{"formula": "RbAgBr3", "sg": "I4/m", "xc": "BEEF-vdW", "average DOS within approximately ±0.4 eV of the Fermi level [states/eV per atom]": 0.320}
{"formula": "MgSc2Co", "sg": "P4/mmm", "case": "(110) surface, 6.6 Å film", "xc": "HISS", "remark": "doubtful", "work function φ [eV]": 3.47}
{"formula": "(100)-oriented Hf4CN surface", "sg": "I41md", "case": "11.3 Å slab", "xc": "BEEF-vdW", "work function φ [eV]": 3.70}
{"formula": "PaCl4", "sg": "I41/amd", "xc": "GGA-PBEsol", "volume per atom [Å3/atom]": 25.7, "expt.": "volume 26.25 Å³/atom (diffraction)"}